First-principles data

| Formula | Space group | Case | measured | Functional | Remark | Result |
|---|---|---|---|---|---|---|
| alpha-potassium hydrogen fluoride (100) | #140 | 8.2 Å slab | - | DFT-LDA | - | ionisation energy 8.62 eV |
| Ti2HfCN2 | #156 | neutral N-on-C antisite defect, 24-atom host supercell | - | GGA-PBE | - | DOS within ~0.4 eV of E_F 0.366 states/eV per atom |
| AlBN2 (010) | #8 | 4.0 Å slab | - | GGA-PBEsol | - | mean distance to the closest neighbouring atom 1.524 angstrom; slab thickness d between the centres of the outermost atoms 2.994 angstrom; shortest nearest-neighbor distance 1.317 angstrom |
| zinc blende gallium monoarsenide (110) | #216 | 22.0 Å slab | ionisation energy 5.4 eV (single crystal, (110) face, cleaved surface, photoelectric yield spectra) | revPBE | - | ionisation energy 4.79 eV |
| InAlPAs | #160 | Ge dopant on an Al site, 1-in-7 replacement | - | r2SCAN meta-GGA | - | cell parameter a 4.117 angstrom; cell length c 19.98 angstrom; average bond length at the dopant site (4 nearest neighbors) 2.531 angstrom; atomic volume change ΔΩ/Ω_0 0.867 % |
| dibismuth tritelluride | #166 | nanosheet, N = 3 layers | Bi2Te3 (R-3m): electron affinity 5.2 eV | r2SCAN+D3(BJ) | - | CBM depth below vacuum 4.34 eV |
| TiSi | - | (010) film, about 10 Å thick, with Mo for the outermost Ti | - | WC | - | calculated energy band gap 0.00 eV |
| CSi3 | P3m1 | - | - | PET-OMAD-S (machine-learned potential) | - | V/N 14.5 A^3/atom |
| Cd3Mg3Zn2S5Se3 | Cm | - | - | GGA-PBE | - | calculated density 3.940 g cm⁻³; mean distance to the closest neighbouring atom 2.465 angstrom; cell parameter a 27.79 angstrom; cell length b 4.119 angstrom; cell length c 7.150 angstrom; lattice angle β of the conventional cell 104.9 degrees |
| pyrochlore lanthanum dititanate | - | - | - | r2SCAN meta-GGA | doubtful: it includes the strain energy of another functional's geometry | heat of formation -3.64 eV atom⁻¹ |
| ZrTi3O8 | #8 | - | - | GGA-PBEsol | - | cell parameter a 10.57 angstrom; cell length b 3.838 angstrom; cell length c 7.649 angstrom; calculated density 4.158 g cm⁻³; mean distance to the closest neighbouring atom 1.930 angstrom; lattice angle β of the conventional cell 110.9 degrees |
| 3R-molybdenum(IV) telluride | #160 | nanosheet, 1-layer slab | MoTe2 (P63/mmc): smallest direct gap 1.06 eV (roughly, as the A exciton's energy, at an unstated temperature, by spectroscopic ellipsometry, on exfoliated multilayer flakes) | rev-vdW-DF2 | - | calculated minimum direct band gap 1.098 eV |